DFT results

| formula | space group | method | result | measured |
|---|---|---|---|---|
| CaMg2Bi2 | P-3m1 | PBE | atomic volume 30.7 Å^3/atom | volume = 29.76 Å³/atom (diffraction) |
| CdI2-type VCl₂ | P3̄m1 | PET-OMATPES (a learned potential that was trained on r²SCAN), at its own relaxed structure and not DFT's | E_form -1.69 eV atom⁻¹ | formation enthalpy = -1.59 eV/atom (CdI2 type, 298 K) |